Calculated properties

At the mBEEF level, Ta2InC (R3m) shows a volume per atom of 15 Å³/atom.
At the r²SCAN level, CsK3Au2Bi2 (Pm) shows a volume per atom of 38 Å³/atom.
According to PET-OMat-S (machine-learned potential), O1 P1 Y1 Zn1 (R-3m) has a volume per atom of 17 Å³/atom.
According to CHGNet 0.3.0 (machine-learned potential), In5Ga2Sb3As4 (R3m) has a volume per atom of 30 Å³/atom.
At the LDA level, zincblende zinc(II) sulfide (+2% uniaxial strain along [110]) shows a volume per atom of 19 Å³/atom. When unstrained ZnS (F-43m) is measured, the volume is 19.09 Å³/atom (diffraction).
At the r²SCAN level, Cs2PdPt2Se4 (cesium palladium platinum selenide) (Fmmm) shows a volume per atom of 30 Å³/atom.
At the r²SCAN level, CaYPt2 intermetallic (P4/mmm) (-1.5% uniaxial strain along [001]) shows a volume per atom of 21 Å³/atom.
According to HISS, ordered RhAsTe0.75S0.25 (Cm) has a volume per atom of 19 Å³/atom.